Calculated properties

Ti3Pd5 (P4/mmm), -1.5% biaxial strain in the (001) plane by WC -> electronic DOS in a window of about ±0.2 eV centered on the Fermi energy 0.777 states/eV per atom
tetragonal LaVO4 (I41/amd) by GGA-PBEsol -> heat of formation -3.11 eV atom⁻¹
BaCaPt2O6 (Amm2) by GGA-PBEsol -> calculated band gap E_g 0.90 eV
TaTiAu8 (Cmmm) by vdW-DF-cx -> electronic DOS in a window of about ±0.2 eV centered on the Fermi energy 0.541 states/eV per atom
CsK2Cu3As2 (R-3m), at 4 GPa by r2SCAN meta-GGA -> volume per atom 23.2 Å³/atom
Pt2B (P6_3/mmc), +0.75% biaxial strain in the (0001) plane by r2SCAN meta-GGA -> strain component in the direction normal to (0001) -0.646 %
ZnSbO2I (P2_1/m) by mTASK (remark: doubtful) -> conduction-band effective mass 1.02 m₀
LiPbAs (P4/nmm) by GGA-PBEsol -> modulus of rigidity (Hill average) 24.63 GPa, aggregate Young's modulus Y (VRH) 63.03 GPa, second-order elastic constant C11 79.30 GPa, second-order elastic constant C12 34.42 GPa, second-order elastic constant C13 30.47 GPa, second-order elastic constant C33 79.72 GPa
TiWAl (I4mm) by HSE06 hybrid DFT -> second-order elastic constant C13 113.4 GPa, second-order elastic constant C33 262.7 GPa, second-order elastic constant C44 118.6 GPa, ν_H 0.329
N (P6_3/mmc), +3% uniaxial strain along [11-20] by r2SCAN+D3(BJ) (remark: without LO-TO splitting) -> highest phonon wavenumber at q = 0 (without LO–TO splitting) 2498 cm^-1; vs measured: unstrained N2 (Pa-3): highest zone-centre phonon 2328 cm⁻¹ (Raman)
CsMg4P3 (P4/mmm) by GGA-PBEsol -> ε(0) 13.5
CrSe2 (Pa-3) by GGA-PBEsol -> electronic DOS in a window of about ±0.4 eV centered on the Fermi energy 0.441 states/eV per atom, spin polarisation in the vicinity of the Fermi level -24.37 %, maximum local spin moment 2.357 μ_B
BeCdGeS3O (P1) by r2SCAN+D3(BJ) (remark: doubtful: it includes the strain energy of another functional's geometry) -> enthalpy of mixing ΔH_mix from the I-4 end members BeCdGeO4 and BeCdGeS4 40.00 meV per atom
MgLaCuGa2 (I-4m2) by HSE06 hybrid DFT (remark: doubtful: it includes the strain energy of another functional's geometry) -> heat of formation -0.47 eV atom⁻¹
MgGa2Se2Te2 (C2), -1% biaxial strain in the (100) plane by BEEF-vdW -> calculated lowest direct bandgap 1.391 eV
K3ClBr2 (P-3m1), at 0.5 GPa by r2SCAN+D4 -> calculated lowest direct bandgap 5.266 eV